{"formula": "ordered Mg₀.₂₅Cd₀.₂₅Zn₀.₅Se", "sg": "P3m1", "case": "In_Zn (site 1 of 2), sublattice concentration 1/8", "xc": "HSE06 hybrid DFT", "remark": "doubtful: the run may have ended in a false, metastable or unconverged electronic or spin state", "calculated largest eigenvalue gap in the neighborhood of the Fermi level [eV]": 1.373, "cell spin magnetic moment [Bohr magnetons]": 0.000, "largest atomic spin magnetic moment [Bohr magnetons]": 0.000}
{"formula": "wurtzite-stannite Cu₂CdSiS₄", "case": "Ta_Cd, sublattice concentration 1/4", "expt.": "undoped Cu2CdSiS4 (orthorhombic, Pmn21): band gap = 2.45 eV", "xc": "HSE06 hybrid DFT", "calculated largest eigenvalue gap in the neighborhood of the Fermi level [eV]": 1.357, "calculated E_gap (HOMO-LUMO) [eV]": 0.699, "cell spin magnetic moment [Bohr magnetons]": 1, "largest atomic spin magnetic moment [Bohr magnetons]": 0.573}
{"formula": "Ga5N2PAs2", "sg": "Cm", "xc": "B1WC", "calculated largest eigenvalue gap in the neighborhood of the Fermi level [eV]": 0.427, "calculated E_gap (HOMO-LUMO) [eV]": 0.427}
{"formula": "Ba2InSbSe5", "sg": "P21", "case": "Br substituting for Se (next to 1 In and 2 Sb), 1 in 20", "expt.": "undoped Ba2InSbSe5 (Cmc21): optical gap = 1.92 eV (at an unstated temperature)", "xc": "HSE06 hybrid DFT", "remark": "doubtful: the cells may differ in a second way, such as a distortion that only some of them made, so their differences needn't come from the stated change", "calculated largest eigenvalue gap in the neighborhood of the Fermi level [eV]": 1.294, "calculated E_gap (HOMO-LUMO) [eV]": 0.000}